DFT results

Q: What does PBEsol give for LiVCl4 in No. 109?
A: The average volume per atom is 19.5 Å3/atom.

Q: What does PBEsol give for Li3Cu4NbO8 in No. 12 (-2.4% uniaxial strain along [001])?
A: The average volume per atom is 9.5 Å3/atom.

Task: estimate the PBEsol result for Li2KInF6 in No. 225.
Answer: average volume per atom 18.0 Å3/atom

Task: estimate the PET-MAD-S 1.6 (machine-learned potential) result for Na2AgBi3S6 in No. 12 (-1% biaxial strain in the (001) plane).
Answer: average volume per atom 23.2 Å3/atom

Q: What does PBE give for HfTiGe2Si2 in No. 22 (-1.2% biaxial strain in the (001) plane)?
A: The average volume per atom is 15.9 Å3/atom.

Task: estimate the PBE result for vacancy-ordered double perovskite rubidium hafnium chloride in No. 225.
Answer: average volume per atom 31.7 Å3/atom

Q: What does PBEsol give for VTaO4 in No. 36?
A: The average volume per atom is 11.5 Å3/atom.

Measurements on TiO2 (P21/c) find a volume of 8.68 Å³/atom (diffraction).
Task: estimate the PET-OMat-S (machine-learned potential) result for baddeleyite-type TiO2 in P21/c.
Answer: average volume per atom 10.0 Å3/atom

Measurements on ReO3 (Pm-3m) find a volume of 13.02 Å³/atom (diffraction).
Task: estimate the PBE result for cubic rhenium trioxide in No. 221.
Answer: average volume per atom 13.4 Å3/atom

Q: What does MACE-MPA-0 (machine-learned potential) give for In2AlN3 in No. 164?
A: The average volume per atom is 11.5 Å3/atom.

Task: estimate the r2SCAN result for CsNaBeF4 in No. 173.
Answer: average volume per atom 17.8 Å3/atom

Experimentally, RbCa2Nb3O10 (P4/mmm) has a volume of 13.88 Å³/atom (298 K, diffraction).
Q: What does MACE-MPA-0 (machine-learned potential) give for RbCa2Nb3O10 (rubidium calcium niobate) in No. 123?
A: The average volume per atom is 15.0 Å3/atom.